formula & symmetry & case & functional & remark & result & experimental value \\
\hline
NaCaCrH₆ & F-43m, cubic & point defect Mn_{Cr}, 1/4 substitution & optB86b-vdW & - & calculated widest gap in the density of states around E_F 1.336 eV; calculated gap between the highest occupied and lowest unoccupied levels 0.000 eV & - \\
VTaO₄ & I4₁md, tetragonal & - & r2SCAN+rVV10 & - & calculated widest gap in the density of states around E_F 0.445 eV; calculated gap between the highest occupied and lowest unoccupied levels 0.445 eV & - \\
Pb₃TiSn₂O₉ & P3m1, trigonal & point defect v_{Pb} (q = 0) (site 1 of 3), cell size N_atoms = 30 & DFT (PBEsol) & doubtful: the cell isn't fully relaxed & calculated widest gap in the density of states around E_F 2.300 eV; calculated gap between the highest occupied and lowest unoccupied levels 0.000 eV & - \\
KGaSb₄ & Pnma, orthorhombic & point defect Zn_{Ga}, 1/8 substitution & hybrid DFT (HSE06) & doubtful & calculated widest gap in the density of states around E_F 0.765 eV & - \\
La₂YAlO₆ & R-3, rhombohedral & point defect Lu_{Y}, 1/4 substitution & HSE06@PBE & - & calculated widest gap in the density of states around E_F 7.297 eV; calculated gap between the highest occupied and lowest unoccupied levels 7.297 eV & - \\
YSc2In3N6 & P4mm & - & DFT-LDA & - & calculated widest gap in the density of states around E_F 0.279 eV; calculated gap between the highest occupied and lowest unoccupied levels 0.279 eV & - \\
Na2AgSbBr6 & R3 & Te substituting for Br (site 1 of 2), 1 in 24 & hybrid DFT (HSE06) & - & calculated widest gap in the density of states around E_F 1.653 eV; calculated gap between the highest occupied and lowest unoccupied levels 0.735 eV; M_tot per cell 1 μB; largest on-site spin moment 0.483 μB & - \\
scheelite-type BaMoO₄ & - & point defect Ga_{Mo}, Ga doping level: 12.5% & DFT (PBEsol) & - & calculated widest gap in the density of states around E_F 3.289 eV; calculated gap between the highest occupied and lowest unoccupied levels 0.162 eV & BaMoO4 (I41/a): optical gap = 4.43 eV (at an unstated temperature, by optical absorption, on a single crystal) \\
Bi2Se3O10 & C2/c & In substituting for Bi, 1 in 4 & hybrid DFT (HSE06) & - & calculated widest gap in the density of states around E_F 4.593 eV; calculated gap between the highest occupied and lowest unoccupied levels 4.593 eV & - \\
ScAlO₃ perovskite & - & - & DD-r2SCANH & - & calculated widest gap in the density of states around E_F 7.661 eV; calculated gap between the highest occupied and lowest unoccupied levels 7.661 eV & - \\
Cu₂CdGeS₄ & I-42m, tetragonal & point defect v_{Cd} (q = 0), cell size N_atoms = 32 & MS0 & - & calculated widest gap in the density of states around E_F 1.023 eV; calculated gap between the highest occupied and lowest unoccupied levels 0.000 eV & undoped Cu2CdGeS4 (orthorhombic wurtzite-like, Pmn21): band gap = 2.05 eV (quoted from earlier experiment) \\
Mg₂ScBiO₆ & R3, rhombohedral & point defect Sn_{Bi}, 1/4 substitution & LC-ωPBE & doubtful: the cell isn't fully relaxed & calculated widest gap in the density of states around E_F 5.173 eV; calculated gap between the highest occupied and lowest unoccupied levels 0.000 eV; M_tot per cell 1 μB; largest on-site spin moment 0.295 μB & - \\
Ge₂Si₉C & Cm, monoclinic & point defect Ge_{Si} (q = 0) (site 1 of 5), cell size N_atoms = 48 & DD-PBE0 & - & calculated widest gap in the density of states around E_F 0.781 eV; calculated gap between the highest occupied and lowest unoccupied levels 0.781 eV & - \\
In₂AlPAs₂ & P3m1, trigonal & point defect Zn_{Al} (next to 1 As and 3 P), 1/8 substitution & r2SCAN+D3(BJ)-ATM & - & calculated widest gap in the density of states around E_F 0.937 eV; calculated gap between the highest occupied and lowest unoccupied levels 0.000 eV & - \\
K2NaSbCl6 & R3 & Sr substituting for K (site 2 of 2), 1 in 8 & hybrid DFT (HSE06) & doubtful: a missing or small moment may come from starting with too little spin, or none & calculated widest gap in the density of states around E_F 4.008 eV; calculated gap between the highest occupied and lowest unoccupied levels 0.000 eV & - \\
Mg₂CdZn₄O₇ & R3m, rhombohedral & point defect Mg_{Zn} (q = 0) (site 1 of 4), cell size N_atoms = 42 & hybrid DFT (HSE06) & - & calculated widest gap in the density of states around E_F 2.320 eV; calculated gap between the highest occupied and lowest unoccupied levels 2.320 eV & - \\